Calculated properties

## sudburyite (palladium antimonide) [P63/mmc]
DFT-PBEsol results
phonon-limited in-plane resistivity ρ_ab at 300 K: 13.75 μΩ cm
phonon-limited resistivity along the c axis at 300 K: 15.86 μΩ cm
e-ph coupling constant: 0.514
electron MFP at 300 K: 7.635 nm

## hcp zirconium, -1% (0001) biaxial strain
DFT-r2SCAN results
phonon-limited in-plane resistivity ρ_ab at 300 K: 45.75 μΩ cm
phonon-limited resistivity along the c axis at 300 K: 37.45 μΩ cm
e-ph coupling constant: 0.541
electron MFP at 300 K: 3.934 nm
measured: unstrained Zr (P63/mmc): resistivity 42.9 μΩ cm (298 K), electron–phonon coupling constant 0.41 (empirical value); unstrained Zr (α hcp, P63/mmc): resistivity 40 μΩ cm

## AlB2-type scandium diboride
DFT-r2SCAN results
phonon-limited in-plane resistivity ρ_ab at 300 K: 8.458 μΩ cm
phonon-limited resistivity along the c axis at 300 K: 9.354 μΩ cm
e-ph coupling constant: 0.319
electron MFP at 300 K: 13.48 nm
measured: resistivity 55 μΩ cm (293 K, approximate, read from a figure), resistivity 55 μΩ cm

## rock salt lanthanum monosulfide [Fm-3m], +2% biaxial (001) strain at constant perpendicular cell length
DFT-PBEsol results
phonon-limited in-plane resistivity ρ_ab at 300 K: 17.02 μΩ cm
phonon-limited resistivity along the c axis at 300 K: 14.80 μΩ cm
e-ph coupling constant: 0.388
electron MFP at 300 K: 7.362 nm
measured: unstrained LaS (Fm-3m): resistivity 25 μΩ cm (295 K); unstrained LaS (NaCl type, Fm-3m): resistivity 30 μΩ cm

## aluminum diboride [P6/mmm]
DFT-PBEsol results
phonon-limited in-plane resistivity ρ_ab at 300 K: 3.841 μΩ cm
phonon-limited resistivity along the c axis at 300 K: 3.339 μΩ cm
e-ph coupling constant: 0.430
electron MFP at 300 K: 28.77 nm

## AgAl [P3m1]
DFT-r2SCAN results
phonon-limited in-plane resistivity ρ_ab at 300 K: 8.562 μΩ cm
phonon-limited resistivity along the c axis at 300 K: 9.483 μΩ cm
e-ph coupling constant: 0.379
electron MFP at 300 K: 16.31 nm

## Al2YSi2 [P-3m1]
DFT-PBEsol results
phonon-limited in-plane resistivity ρ_ab at 300 K: 10.09 μΩ cm
phonon-limited resistivity along the c axis at 300 K: 95.32 μΩ cm
e-ph coupling constant: 0.257

## SrZn5 [P6/mmm]
DFT-r2SCAN results
phonon-limited in-plane resistivity ρ_ab at 300 K: 18.32 μΩ cm
phonon-limited resistivity along the c axis at 300 K: 11.21 μΩ cm
e-ph coupling constant: 0.485
electron MFP at 300 K: 8.973 nm

## AlNb2C MAX phase
DFT-PBEsol results
phonon-limited in-plane resistivity ρ_ab at 300 K: 12.04 μΩ cm
phonon-limited resistivity along the c axis at 300 K: 56.41 μΩ cm
e-ph coupling constant: 0.357
electron MFP at 300 K: 8.883 nm
measured: resistivity 29 μΩ cm (300 K), resistivity 39 μΩ cm (211 MAX phase, 300 K)

## L11 CuPt [R-3m], P = 15 GPa
DFT-PBEsol results
phonon-limited in-plane resistivity ρ_ab at 300 K: 2.215 μΩ cm
phonon-limited resistivity along the c axis at 300 K: 4.045 μΩ cm
e-ph coupling constant: 0.128
electron MFP at 300 K: 33.24 nm

## Cu2LuSi2 [I4/mmm]
DFT-PBEsol results
phonon-limited in-plane resistivity ρ_ab at 300 K: 9.149 μΩ cm
phonon-limited resistivity along the c axis at 300 K: 10.19 μΩ cm
e-ph coupling constant: 0.192
electron MFP at 300 K: 19.48 nm

## TiHf2N3 [P-3m1]
DFT-PBEsol results
phonon-limited in-plane resistivity ρ_ab at 300 K: 17.76 μΩ cm
phonon-limited resistivity along the c axis at 300 K: 17.07 μΩ cm
e-ph coupling constant: 0.720
electron MFP at 300 K: 4.716 nm

## rock salt titanium mononitride, uniaxially strained by +3.6% along [001]
DFT-PBEsol results
phonon-limited in-plane resistivity ρ_ab at 300 K: 14.96 μΩ cm
phonon-limited resistivity along the c axis at 300 K: 26.41 μΩ cm
e-ph coupling constant: 0.812
electron MFP at 300 K: 3.622 nm
measured: unstrained TiN (Fm-3m): resistivity 21.7 μΩ cm (bulk); unstrained TiN (fcc, Fm-3m): resistivity 21.7 μΩ cm (293 K)

## TiTaC2 [R3m]
DFT-r2SCAN results
phonon-limited in-plane resistivity ρ_ab at 300 K: 22.54 μΩ cm
phonon-limited resistivity along the c axis at 300 K: 18.45 μΩ cm
e-ph coupling constant: 0.419
electron MFP at 300 K: 7.463 nm

## LaB6 [Pm-3m], -2.4% biaxial strain in the (001) plane
DFT-PBEsol results
phonon-limited in-plane resistivity ρ_ab at 300 K: 5.621 μΩ cm
phonon-limited resistivity along the c axis at 300 K: 5.687 μΩ cm
e-ph coupling constant: 0.195
electron MFP at 300 K: 28.88 nm
measured: unstrained LaB6 (CaB6-type cubic, Pm-3m): resistivity 8.9 μΩ cm (300 K, resistivity); unstrained LaB6 (Pm-3m): resistivity 15 μΩ cm (300 K), electron–phonon coupling constant 0.33 (by McMillan's formula, from superconducting transition temperature)

## aluminum [Fm-3m], +2% strain along [001], no Poisson relaxation
DFT-r2SCAN results
phonon-limited in-plane resistivity ρ_ab at 300 K: 2.311 μΩ cm
phonon-limited resistivity along the c axis at 300 K: 2.274 μΩ cm
e-ph coupling constant: 0.402
electron MFP at 300 K: 25.07 nm
measured: unstrained Al (Fm-3m): electron–phonon coupling constant 0.39 (empirical value); unstrained Al (fcc, Fm-3m): resistivity 2.67 μΩ cm (293 K), resistivity 2.7 μΩ cm (298 K)